DFT results

Formula & Symmetry & Case & Theory & Remark & Result & experimental value \\
\hline
Ag1 La1 O2 & R-3m, #166 & - & DFT-PBEsol & without LO-TO splitting & highest Γ-point phonon frequency 394 cm-1 & - \\
CuZr & Pm-3m & +0.8% uniaxial strain along [110] & DFT-PBEsol & doubtful & uniaxial normal stress (compression negative) 0.325 GPa & - \\
PbSc2ZrO6 & R32 & - & DFT (LDA) & - & electron band mass 0.77 m_e & - \\
Te-I & - & - & PBE+D3+SOC & - & average volume per atom 33.8 Å^3/atom & volume 33.94 Å³/atom (diffraction) \\
In1 Li1 Te2 & P-4m2, #115 & - & WC & - & calculated E_g 0.72 eV & In1 Li1 Te2 (tetragonal, I-42d): band gap 1.5 eV (direct) \\
B2 Co3 Lu1 & P6/mmm, #191 & - & DFT (LDA) & - & mean density of states in a window of roughly ±0.2 eV centred on E_F 0.570 states/eV per atom & - \\
In4 S1 Se3 & P-3m1, #164 & P-3m1 configuration, 17% heteroatomic pairs & PET-OMAD-S+D3(BJ) (machine-learned potential) & - & bulk modulus B_0 36 GPa & - \\
C1 Hf2 N1 & R-3m, #166 & - & MACE-MPA-0 (machine-learned potential) & - & average volume per atom 12.1 Å^3/atom & - \\
Al1 As2 Ga2 Sb1 & I-4m2, #119 & - & DFT-PBEsol & without LO-TO splitting & highest Γ-point phonon frequency 354 cm-1 & - \\
Pb3 S2 Se1 & I4/mmm, #139 & - & HSE06@PBE & - & calculated E_g 0.53 eV & - \\
Cu1 K1 N2 V1 & P-4m2, #115 & biaxial ε_∥ = -1.5%, (001) plane & DFT-r2SCAN & - & mean density of states in a window of roughly ±0.2 eV centred on E_F 0.243 states/eV per atom & - \\
Al3 As1 In2 Sb4 & Imm2, #44 & - & MACE-MPA-0 (machine-learned potential) & - & average volume per atom 30.9 Å^3/atom & - \\